Simulation summary

Crystal & Space group & Case & Method & Remark & Average volume per atom [Å^3/atom] & expt. \\
\hline
Ti2Ni4SnGa & P4/mmm & - & r2SCAN meta-GGA & - & 13.4 & - \\
RaCr2Bi2 & I4/mmm & biaxial ε_∥ = -1%, (110) plane & GGA-PBEsol & - & 27.8 & - \\
Sr2Cu6Sn & C2/m & - & HSE06 hybrid DFT & - & 19.2 & - \\
NbNO2F6 & C2/m & at 1.5 GPa & r2SCAN+D3(BJ) & doubtful & 12.4 & - \\
Hg3Zn3Se4Te2 & Cm & biaxial ε_∥ = +1.6%, (100) plane & PET-MAD-S 1.6+D3(BJ) (machine-learned potential) & - & 27.9 & - \\
Ti3CoBi & P2_1/m & - & HSE06 hybrid DFT & - & 18.1 & - \\
In5GaP4Sb2 & Pmm2 & biaxial ε_∥ = +1.6%, (010) plane & BEEF-vdW & - & 29.5 & - \\
Hg4Zn2Se5Te & P3m1 & - & GGA-PBEsol & - & 27.7 & - \\
ScHfAu4Si2 & Amm2 & -1.6% biaxial strain in the (001) plane & HSE06 hybrid DFT & - & 17.2 & - \\
Cu4AlGa2BS8 & C2 & - & HSE06 hybrid DFT & - & 17.6 & - \\
In3PAs2 & P4/mmm & - & HSE06 hybrid DFT & - & 22.5 & - \\
TaCoPtAl5 & Pmm2 & - & HSE06 hybrid DFT & - & 14.4 & - \\
Pd2Si5GeP4 & P1 & - & CHGNet 0.3.0 (machine-learned potential) & - & 17.8 & - \\
WNiCu & Cmmm & - & SG4 & - & 12.5 & - \\
SnCl2F & I4/mmm & at 4 GPa & r2SCAN meta-GGA & - & 27.1 & - \\
stannite Cu2HgGeS4 & I-42m & - & GGA-PBEsol & - & 19.5 & volume = 19.84 Å³/atom (diffraction) \\
SiO2 & Ama2 & at a pressure of 8 GPa & HSE06 hybrid DFT & - & 12.5 & SiO2 (P3221) at ambient pressure: volume = 12.55 Å³/atom (diffraction) \\
Ag4SnSiS6 & Cm & - & GGA-PBEsol & - & 22.0 & - \\
CuIn2PSe2 & I-4m2 & - & LAK & - & 26.2 & - \\
RbNaTa2O6 & Amm2 & - & r2SCAN+rVV10 & - & 12.6 & - \\
Fe6MnGe & P4/mmm & - & PET-OMat-S (machine-learned potential) & - & 11.5 & - \\
Sn2HfO4 & P42/mbc & - & r2SCAN meta-GGA & - & 17.2 & - \\
Na2ZnBr4 & Cmmm & - & HSE06 hybrid DFT & - & 28.7 & Na2ZnBr4 (Pnma): volume = 29.81 Å³/atom (diffraction) \\
AsF3 & P6_3/mmc & - & r2SCAN meta-GGA & - & 10.5 & - \\